First-principles data

hexagonal Ti4C2AsP (P-6m2, hexagonal), with the lattice vectors of Ti4C2SbP; DFT-HSE06; theoretical band gap Eg: 0.0 eV
infinite-layer CaCuO2, +1.5% uniaxial strain parallel to [110]; WC; theoretical band gap Eg: 0.0 eV; vs experimental value: unstrained CaCuO2 (P4/mmm): band gap = 1.5 eV
rocksaline MgMoN2, shear strain of +4.5% between the [0001] and [11-20] directions; DFT-HSE06; theoretical band gap Eg: 1.2 eV
KN3 (P4/mmm); DFT-HSE06; theoretical band gap Eg: 4.9 eV
hexagonal FeSi (P6/mmm, hexagonal); TM; theoretical band gap Eg: 0.0 eV; vs experimental value: FeSi (B20 cubic chiral, P213): band gap = 0.06 eV (single crystal, electrical resistivity)
tetragonal Ta8Hg (I4/mmm, tetragonal); HSE12s; theoretical band gap Eg: 0.0 eV
rhombohedral Hg4ZnS3Se2 (R3m, rhombohedral); DFT-HSE06; theoretical band gap Eg: 0.3 eV
tetragonal AgCuIn2Te4 (I-42m, tetragonal), (001) in-plane biaxial strain of -1%; B3LYP; theoretical band gap Eg: 0.9 eV
monoclinic In2Si2O7 (P21/c, monoclinic); DD-r2SCANH; theoretical band gap Eg: 6.4 eV
PbZn3Se3Te (P3m1); r2SCAN+rVV10; theoretical band gap Eg: 0.8 eV
tetragonal Cs2MgI4 (I4/mmm, tetragonal); GW (G₀W₀@HSE06); theoretical band gap Eg: 4.9 eV
tetragonal Cu2ZnPbSe4 (I-4, tetragonal), under 2 GPa; HISS (remark: doubtful); theoretical band gap Eg: 0.6 eV
orthorhombic CH3Cl (Cmc21, orthorhombic); revM11; theoretical band gap Eg: 12.6 eV
tetragonal NbRuNiAl (I-4m2, tetragonal), under 6 GPa; DFT-HSE06; theoretical band gap Eg: 0.0 eV
monoclinic LiYBr4 (C2/m, monoclinic); DD-PBE0+SOC; theoretical band gap Eg: 5.4 eV
SrZn2F6 (P-31m); evGW0@r2SCAN; theoretical band gap Eg: 9.3 eV